DFT results

crystal & symmetry & system & functional & remark & computed band gap [eV] & observed \\
\hline
monoclinic FePS$_{3}$ & C2/m & on the r2SCAN+rVV10 structure & r²SCAN with its own U and V & - & 2.80 & - \\
monoclinic Pb$_{4}$B$_{2}$O$_{10}$S & P2$_{1}$/c & - & r²SCAN, corrected for spin-orbit coupling & - & 3.23 & band gap = 4.03 eV (monoclinic) \\
monoclinic MgSrF$_{4}$ & P2$_{1}$ & - & PBE & - & 6.70 & - \\
monoclinic Hg$_{3}$Bi$_{2}$S$_{2}$Cl$_{8}$ & C2/m & - & PBEsol & - & 2.91 & optical gap = 3.26 eV (at an unstated temperature, by optical measurement) \\
zinc-blende CdTe & F$\bar{4}$3m & - & HSE06, corrected for spin-orbit coupling & - & 1.19 & band gap = 1.5 eV (bulk) \\
huebnerite manganese tungstate & - & - & HSE06+D3 & D3 may have made this false & 3.39 & - \\
wurtz-stannite CdLi$_{2}$GeS$_{4}$ & - & on the r2SCAN structure & HSE06 & - & 3.46 & band gap = 3.1 eV (powder, diffuse reflectance) \\
orthorhombic BiPS$_{4}$ & Ibca & - & vdW-DF2 & - & 1.47 & - \\
MgFe2O4 & Imma & on the r2SCAN+U structure & r²SCANh & - & 2.17 & - \\
YSAG (Al$_{3}$Sc$_{2}$Y$_{3}$O$_{12}$) & - & on the r2SCAN structure & r²SCANh & - & 5.86 & band gap = 6.0 eV (garnet, 298 K) \\
tetragonal Tl$_{6}$SI$_{4}$ & P4/mnc & on the r2SCAN+rVV10 structure & LAK & - & 1.97 & band gap = 2.04 eV \\
alpha-Zn$_{2}$BaAs$_{2}$ & - & - & PBE0 & - & 1.42 & Zn2BaAs2 (tetragonal ThCr2Si2-type (beta), I4/mmm): band gap = 0.23 eV (ceramic, four-probe dc conductivity) \\
orthorhombic Er211 (BaEr$_2$CuO$_5$) & Pnma & - & r²SCAN0 & 4f levels left out & 5.27 & - \\
LiBH4 & Pnma & - & HSE06 & - & 8.38 & - \\
minium (Pb$_{3}$O$_{4}$) & - & on the r2SCAN structure & r²SCANh & - & 2.10 & band gap = 2.1 eV (diffuse reflectance spectroscopy) \\
orthorhombic ZrGeTe$_{4}$ & Cmc2$_{1}$ & on the r2SCAN+rVV10 structure & r²SCANh & - & 0.87 & optical gap = 0.5 eV (roughly, an indirect gap, at room temperature, from a Tauc plot, on bulk flakes) \\
EuO & Fm-3m & - & r²SCAN0 & - & 1.19 & band gap = 1.12 eV \\
triclinic SnAu$_{2}$K$_{2}$S$_{4}$ & P$\bar{1}$ & - & rev-vdW-DF2 & - & 1.50 & band gap = 2.75 eV (triclinic) \\
orthorhombic CaGeO$_{3}$ perovskite & - & - & MS2 & - & 2.58 & - \\
Al$_{2}$ZnO$_{4}$ spinel & Fd$\bar{3}$m & - & HSE06 & - & 5.95 & - \\
Pr2Te4O11 & C2/c & on the r2SCAN structure & HSE06 & 4f levels left out & 4.66 & - \\
CdCl2-type NiI2 & R-3m & - & HSEsol & - & 2.19 & band gap = 1.8 eV (single crystal, 100 K, photoconductivity) \\
zinc-blende BeS & F-43m & - & vdW-DF2 & - & 3.57 & band gap = 5.5 eV \\
LBO (LiB$_{3}$O$_{5}$) & - & - & HSE06+D3 & - & 8.42 & band gap = 7.78 eV (298 K, direct) \\
trigonal AgTlSe$_{2}$ & P$\bar{3}$1m & - & r²SCANh & - & 0.00 & AgTlSe2 (phase not stated): band gap = 0.72 eV \\
As2O5 & P212121 & - & HSEsol & - & 3.99 & - \\
orthorhombic VNa$_{3}$B$_{6}$O$_{13}$ & P2$_{1}$2$_{1}$2$_{1}$ & - & revPBE+D3 & - & 3.40 & - \\
alpha-Bi2O3 & P21/c & - & revPBE & - & 2.47 & band gap = 2.9 eV \\
monoclinic Pb$_{5}$S$_{2}$I$_{6}$ & C2/m & on the r2SCAN+rVV10 structure & r²SCANh & - & 2.60 & optical gap = 2.0 eV (approximate value, reflection spectra) \\
strontianite (SrCO$_{3}$) & Pnma & - & PBE+D3 & - & 4.50 & - \\
zinc-blende ZnTe & - & on the r2SCAN+rVV10 structure & QSGW with the vertex & - & 2.81 & band gap = 2.26 eV \\
monoclinic ZnAs$_{2}$ & P2$_{1}$/c & on the r2SCAN structure & GLLB-SC & - & 0.63 & band gap = 1.05 eV (monoclinic, exciton optical spectroscopy) \\